Calculated properties

- MgPdAu6 [I4/mmm], (100) surface, 10.0 Å film: PET-OMAD-S (machine-learned potential) surface energy 1.33 J/m2
- SrPdCuGe2 [I-4m2], (100) surface, 4.3 Å film: BEEF-vdW (remark: doubtful: it includes the strain energy of another functional's geometry) surface energy 0.84 J/m2
- cubic ordered SrMg0.5Zn0.5 [Fm-3m], Ag incorporated on the Mg sublattice, 1 in 8: GGA-PBEsol density of states within about 0.4 eV of the Fermi level 0.782 states/eV per atom
- 1T-SiTe2 [P-3m1], Pd incorporated on the Si sublattice, 1 in 9: r²SCAN+rVV10 density of states within about 0.4 eV of the Fermi level 0.321 states/eV per atom
- tetragonal CaCoMnGe2 [I-4m2]: r²SCAN largest spin moment on one atom 3.507 μB
- wadsleyite-type Zn2SiO4, Se incorporated on the Si sublattice, 1 in 4: MS-B86bl calculated widest gap near the Fermi level 2.674 eV, calculated gap between filled and empty levels 2.674 eV; vs expt.: undoped Zn2SiO4 (willemite, R-3): band gap = 5.4 eV
- tetragonal Sr2SbBr [I4_1/amd]: HSE energy of formation -1.66 eV/atom
- orthorhombic BaMgF4 (010) surface [Cmc2_1], 21.9 Å film: LDA electron affinity 1.79 eV
- Fe2Co2Al [R-3m]: PBEsol+DMFT largest lasting moment of a d shell in the paramagnet 2.067 μB, largest instantaneous moment of a d shell 2.461 μB
- monoclinic ZnAs2: r²SCAN lattice constant a 9.259 Å, lattice constant b 7.698 Å, lattice constant c 8.023 Å, β of the conventional cell 102.5 °; vs expt.: a = 9.287, b = 7.691, c = 8.01 Å (X-ray diffraction, on the paper's own axes)
- NaTaN2 [I-42d], neutral Ta interstitial, 32-atom cell: revPBE0 calculated widest gap near the Fermi level 1.436 eV, calculated gap between filled and empty levels 1.010 eV, net spin moment of the cell 1 μB, largest spin moment on one atom 0.134 μB
- rhombohedral LiIrBi2O6 [R3], Te incorporated on the Bi sublattice (site 1 of 2), 1 in 8: r²SCAN density of states within about 0.4 eV of the Fermi level 0.427 states/eV per atom
- monoclinic ordered HfS0.5Te1.5 [C2/m], 2D slab, 2 layers: HSE12 (remark: doubtful) calculated band gap 0.37 eV
- tetragonal YScCu2 [P4/mmm]: HSE calculated band gap 0.00 eV
- rhombohedral MgCu2Se2 (11-20) surface [R-3m], 11.7 Å film: HSEsol calculated smallest direct gap 1.527 eV
- α-AgGaO2 [R-3m], W substituting for Ga, 1 in 7: r²SCAN (remark: doubtful: the moment doesn't fit the electron count, so bands are partly filled on this k-mesh) calculated widest gap near the Fermi level 1.081 eV, calculated gap between filled and empty levels 0.000 eV; vs expt.: undoped AgGaO2 (α, delafossite, R-3m): band gap = 2.38 eV
- tetragonal Ti2Co3Al3 [P4mm], Zn incorporated on the Al sublattice (12-fold site), 1 in 12: r²SCAN substitution energy 0.41 eV
- hexagonal RuAl6Si2 (10-10) surface [P-62m], 11.7 Å film: r²SCAN work function 3.77 eV
- orthorhombic SrCaAuN (110) surface [Cmcm], 10.8 Å film: r²SCAN electron affinity 2.20 eV
- orthorhombic NaAuGe [Imm2]: HSE density of states within about 0.4 eV of the Fermi level 0.236 states/eV per atom
- monoclinic Cd3Zn2TeSe4 [Cm]: PET-MAD-S 1.6 (machine-learned potential) shear modulus (Hill average) 19.26 GPa, Young's modulus (Hill average) 51.07 GPa, highest zone-centre vibration of the computed cell 208.4 cm⁻¹, energy of mixing from Cd3Zn2Se5 and Cd3Zn2Te5 in the Cm structure 12.30 meV/atom, Poisson's ratio (Hill average) 0.326, longitudinal speed of sound in a polycrystal 3.669 km/s
- HgGeSe [Pmn21]: PBEsol+D3(BJ) (remark: doubtful: it includes the strain energy of another functional's geometry) energy of formation -0.08 eV/atom
- Zn2In2O5 [R3m]: MACE-MPA-0 (machine-learned potential) elastic constant C44 45.74 GPa, Poisson's ratio (Hill average) 0.350, longitudinal speed of sound in a polycrystal 5.675 km/s, transverse speed of sound in a polycrystal 2.722 km/s, elastic Debye temperature 382.8 K
- In3AlP2Sb2 [Amm2]: r²SCAN lattice constant a 4.346 Å, lattice constant b 8.618 Å, lattice constant c 12.27 Å